Calculated properties

formula; symmetry; case; theory; result; measured
In3GaPSb3; Pmm2; +2.25% biaxial strain in the (001) plane; DFT-PBEsol; "a 4.521 Å; lattice parameter b 4.527 Å; c 12.21 Å; calculated density 5.387 g/cm3; ⟨dNN⟩ 2.693 Å; min. P–1NN distance 2.627 Å"; -
CoAl3Cu2; P4mm; at 1.5 GPa; DFT-PBE; "a 2.760 Å; c 10.55 Å; calculated density 5.517 g/cm3; ⟨dNN⟩ 2.530 Å"; -
beta1-HV2; -; ε_biax = +1% in the (001) plane; DFT-PBEsol; "a 4.424 Å; lattice parameter b 2.948 Å; c 4.359 Å; calculated density 6.060 g/cm3; ⟨dNN⟩ 1.775 Å; min. V–1NN distance 1.775 Å"; HV2 (C2/m): a = 4.457, b = 3.002, c = 4.476 Å (powder, 300 K, on the paper's own axes)
HfN; P63/mmc; -; DFT-PBEsol; "a 3.131 Å; c 5.399 Å; calculated density 13.95 g/cm3; ⟨dNN⟩ 2.256 Å; minimum distance from Hf to any other atom 2.256 Å"; HfN (Fm-3m): density = 14 g/cm³
In3AlO6; R3; +0.8% biaxial strain in the (0001) plane; DFT-PBEsol; "a 5.380 Å; c 13.96 Å; calculated density 6.653 g/cm3; ⟨dNN⟩ 2.004 Å; min. In–1NN distance 2.117 Å; largest In–ligand distance in the first coordination shell 2.281 Å"; -
wurtzite OZn; -; +1% [11-20] uniaxial strain; DFT-PBEsol; "a 3.235 Å; c 5.211 Å; calculated density 5.684 g/cm3; ⟨dNN⟩ 1.975 Å; min. O–1NN distance 1.975 Å; largest O–ligand distance in the first coordination shell 1.982 Å"; "unstrained OZn (hexagonal, P63mc): density = 5.7 g/cm³ (293 K); unstrained OZn (wurtzite, P63mc): a = 3.24, c = 5.196 Å"
GeSiSn2; Pmm2; -1.5% [100] uniaxial strain; DFT-PBE; "a 4.223 Å; lattice parameter b 4.348 Å; c 6.218 Å; calculated density 4.919 g/cm3; ⟨dNN⟩ 2.577 Å; min. Si–1NN distance 2.502 Å"; -
Na2Ti7Mn2O19; C2/m; -; PBE+U; "a 12.26 Å; lattice parameter b 3.800 Å; c 15.69 Å; conventional unit-cell parameter β 105.4 deg"; -
C4GeSi3; P3m1; ε_biax = +0.75% in the (0001) plane; DFT-PBEsol; "a 3.139 Å; c 10.19 Å; calculated density 3.914 g/cm3; ⟨dNN⟩ 1.899 Å; min. C–1NN distance 1.878 Å; largest C–ligand distance in the first coordination shell 1.993 Å"; -
rock-salt CTi; Fm-3m; at 4 gigapascals; DFT (r2SCAN); "a 4.312 Å; calculated density 4.962 g/cm3; ⟨dNN⟩ 2.156 Å; min. C–1NN distance 2.156 Å; largest C–ligand distance in the first coordination shell 2.156 Å; volumetric strain -1.478 %"; CTi (Fm-3m) at ambient pressure: a = 4.32 Å, density = 4.9 g/cm³ (fibre)
hexagonal close-packed Y; -; at 1.5 gigapascals; DFT-PBEsol; "a 3.550 Å; c 5.537 Å; calculated density 4.886 g/cm3; ⟨dNN⟩ 3.445 Å; min. Y–1NN distance 3.445 Å; largest Y–ligand distance in the first coordination shell 3.550 Å"; Y (P63/mmc) at ambient pressure: a = 3.647 Å, density = 4.47 g/cm³
Se; P3121; ε_biax = -1.5% in the (0001) plane; PBE+D3(BJ); "a 3.999 Å; c 5.179 Å; calculated density 5.485 g/cm3; ⟨dNN⟩ 2.453 Å; min. Se–1NN distance 2.453 Å; largest Se–ligand distance in the first coordination shell 2.453 Å"; "unstrained Se (gray hexagonal, P3121): a = 4.366, c = 4.954 Å; unstrained Se (hexagonal-rhombohedral, gray, P3121): density = 4.8 g/cm³"